{"compound": "tetragonal NbWO₄", "space_group": "I-4m2, tetragonal", "system": "biaxially strained by +2.4% in the (001) plane", "method": "DFT (r2SCAN)", "near-Fermi-level density of states (DOS, window half-width ≈ 0.2 eV) [states/eV per atom]": 0.259, "E_strain [meV per atom]": 29.99, "mean in-plane stress (negative in compression) [GPa]": 16.97}
{"compound": "orthorhombic Y₃CuAg₂Mg₃", "space_group": "Amm2, orthorhombic", "method": "PET-OMAD-S (machine-learned potential)", "bulk modulus [GPa]": 54}
{"compound": "orthorhombic La₂LuTaO₇", "space_group": "Cmmm, orthorhombic", "method": "DFT (r2SCAN)", "lattice parameter a [Å]": 7.451, "cell parameter along the b axis [Å]": 10.99, "unit-cell parameter c [Å]": 3.908, "ρ_calc [g/cm3]": 7.738, "mean nearest-neighbour distance [Å]": 2.148}
{"compound": "trigonal ZnB₂I₈", "space_group": "P-3m1, trigonal", "method": "HSE06@PBE", "computed smallest direct gap [eV]": 1.107}
{"compound": "monoclinic In₂Au₂O₃S₃", "space_group": "C2, monoclinic", "system": "biaxially strained by -2% in the (100) plane", "method": "HSE06@PBE", "computed band gap E_g [eV]": 1.06}
{"compound": "orthorhombic Ta₂O₅", "space_group": "Cmmm, orthorhombic", "method": "revPBE", "computed smallest direct gap [eV]": 2.841, "measured": "Ta2O5 (Amm2): band gap = 4.0 eV (powder, diffuse reflectance)"}
{"compound": "SrBeTiPb2", "space_group": "P4/nmm", "method": "PET-OMat-S (machine-learned potential)", "elastic modulus C44 [GPa]": 26.36, "Poisson's ratio ν_H in the Hill approximation": 0.310, "isotropic aggregate V_P [km/s]": 3.257, "speed of sound (shear waves, polycrystal) [km/s]": 1.708, "θ_D from elastic constants [K]": 194.7}
{"compound": "NdAuPb", "space_group": "P63/mmc", "method": "SevenNet-0 (machine-learned potential)", "relative total energy (P63mc phase taken as zero) [meV per atom]": 74.90}
{"compound": "rhombohedral WO₂", "space_group": "R3m, rhombohedral", "method": "rVV10", "frequency of the lowest Γ-point optical mode (negative values denote imaginary frequencies) [cm^-1]": 464.5}
{"compound": "trigonal HgCdSTe", "space_group": "P3m1, trigonal", "system": "+0.75% [11-20] uniaxial strain", "method": "Stillinger-Weber (force field)", "E_strain [meV per atom]": 0.264, "axial stress under uniaxial loading (tensile positive) [GPa]": 0.398}
{"compound": "monoclinic SnSi₃C₂Ge₂", "space_group": "Cm, monoclinic", "method": "DFT (r2SCAN)", "shortest Si–neighbor distance in the first coordination shell [Å]": 1.894, "maximum first-shell bond length around silicon [Å]": 2.111}
{"compound": "Sn4SiGe3", "space_group": "Pm", "method": "DFT (PBE)", "near-Fermi-level density of states (DOS, window half-width ≈ 0.2 eV) [states/eV per atom]": 0.119}
{"compound": "orthorhombic Fe₂MnPdNi₄", "space_group": "Pmmm, orthorhombic", "method": "PET-OMat-S (machine-learned potential)", "remark": "not the ground state", "formation enthalpy [eV atom⁻¹]": -0.05}
{"compound": "monoclinic HfZr₂O₆", "space_group": "C2, monoclinic", "system": "-2% [001] uniaxial strain", "method": "PET-OMAD-S (machine-learned potential)", "cell volume per atom [Å3/atom]": 24.7}
{"compound": "orthorhombic WMoC", "space_group": "Pnc2, orthorhombic", "system": "+2% [100] uniaxial strain", "method": "MACE-MPA-0 (machine-learned potential)", "E_strain [meV per atom]": 5.142, "axial stress under uniaxial loading (tensile positive) [GPa]": 6.504}
{"compound": "2H-CuInO2", "space_group": "P63/mmc", "system": "+0.8% biaxial strain in the (11-20) plane", "method": "DFT (PBE)", "frequency of the lowest Γ-point optical mode (negative values denote imaginary frequencies) [cm^-1]": 37.59}